Simulation summary

orthorhombic CaMgAsBr (space group #25) by PET-OMat-S (machine-learned potential) → lowest optical phonon at the zone centre (negative if imaginary) 60.39 cm⁻¹
epsilon-Ti2N (space group P42/mnm), -1% biaxial strain in the (001) plane by GFN1-xTB (tight binding) → volume 12.2 Å³ per atom [experimental value: unstrained Ti2N (P42/mnm): volume 12.37 Å³/atom (diffraction)]
orthorhombic silver aluminate, (010)-plane biaxial strain: -2.4% by DFT (PBEsol) → longest distance from Ag to its first shell of neighbours 2.454 Å, strain normal to the (010) plane 2.814 %
tetragonal EuMnCoAs2 (europium manganese cobalt arsenide) (space group #119), +1.2% strain applied along the [110] axis by DFT (PBEsol) → largest spin moment on one atom 6.666 μB, energy relative to the unstrained cell 1.261 meV/atom, uniaxial stress, positive in tension 2.113 GPa
rhombohedral MgZnO2 (magnesium zinc oxide) (space group #160), (10-10)-plane biaxial strain: -0.75% by PET-OMAD-S (machine-learned potential) → energy relative to the unstrained cell 0.787 meV/atom, mean in-plane stress, positive in tension -1.397 GPa
magnesium iodide, atomically thin sheet, uniaxial strain of +1.6% in the sheet plane, transverse to the shortest primitive vector by HSE06@PBE → ionization potential 6.95 eV
InSb3Se2Te4 (space group Cm) by PET-MAD-S 1.6 (machine-learned potential) (remark: without LO-TO splitting) → top optical phonon 188 cm⁻¹
orthorhombic Hf3CN2 (space group #65) by r²SCAN+rVV10 (remark: doubtful: it includes the strain energy of another functional's geometry) → energy relative to the I4/mmm order -0.387 meV/atom
2H-gallium phosphide by PET-OMAD-S (machine-learned potential) → energy relative to the zinc blende structure 6.24 meV/atom
monoclinic HfWO5 (hafnium tungsten oxide) (space group #8), (100)-plane biaxial strain: -0.5% by DFT (PBEsol) → energy relative to the unstrained cell 0.737 meV/atom, mean in-plane stress, positive in tension -1.446 GPa
rhombohedral ScLiH2F2 (space group #160) by SevenNet-l3i5+D3(BJ) (machine-learned potential) → energy of formation -1.85 eV per atom
orthorhombic palladium monosilicide (space group #62), at the lattice parameters of PdGe by AM05 → density of states within about 0.2 eV of the Fermi level 0.277 states/eV per atom
monoclinic RbGeBrI2 (space group #8), ε = +3.6% along [001], all other strain components zero by DFT (PBEsol) (remark: doubtful) → energy relative to the unstrained cell 3.033 meV/atom
GeSi3 (space group P3m1), +2.4% biaxial strain in the (0001) plane by DFT (PBE) (remark: doubtful: the gap is so narrow that the bands may be crossed or inverted) → calculated smallest direct gap 0.132 eV
2H-tungsten diselenide, -3% strain applied along the [0001] axis by GFN1-xTB (tight binding) → volume 18.4 Å³ per atom [experimental value: unstrained WSe2 (P63/mmc): volume 20.15 Å³/atom (diffraction)]
Sr2SnTiO6 (space group I4/m), -1.5% biaxial strain in the (100) plane, other dimensions held by PET-MAD-S 1.6 (machine-learned potential) → energy relative to the unstrained cell 7.670 meV/atom, mean in-plane stress, positive in tension -6.719 GPa
orthorhombic Ge3SO6 (space group #63), at a pressure of 1 GPa by rev-vdW-DF2 → calculated smallest direct gap 2.771 eV
orthorhombic NbTiO4 (niobium titanium oxide) (space group #65) by PBE+U (remark: doubtful: it includes the strain energy of another functional's geometry) → energy relative to the P4/mmm structure -193.4 meV/atom
Ca2NI (space group R-3m), -1% uniaxial strain along [11-20] by DFT (PBEsol) → volume 21.9 Å³ per atom
cubic SrZrO3 (space group Pm-3m) by DFT (PBEsol) → density 5.354 g/cm³, lattice constant a 4.128 Å [experimental value: density 5.48 g/cm³ (cubic, theoretical density), a = 4.154 Å (cubic perovskite)]
GaAlBi2 (space group P3m1), on the lattice of GaAlSb2 by DFT (PBE) (remark: without LO-TO splitting) → top optical phonon 308 cm⁻¹
HfCr3N4 (space group Pm-3m) by DFT (PBE) (remark: not the ground state) → net moment 1.02 μB per atom
aluminum phosphide, atomically thin sheet by PW91 → lowest optical phonon at the zone centre (negative if imaginary) 50.67 cm⁻¹
trigonal Cd3HgS2Se2 (space group #156) by HSE06 hybrid DFT → calculated band gap 0.94 eV